First-principles data

La2LuAlO6 [#12], +0.8% uniaxial strain along [001] / TPSS / theoretical smallest valence-to-conduction band gap at the same k-point: 4.021 eV
boron phosphide [#216], on the lattice of BAs / B3LYP / theoretical band-gap energy: 2.90 eV; vs experiment: unstrained BP (F-43m): band gap 2.1 eV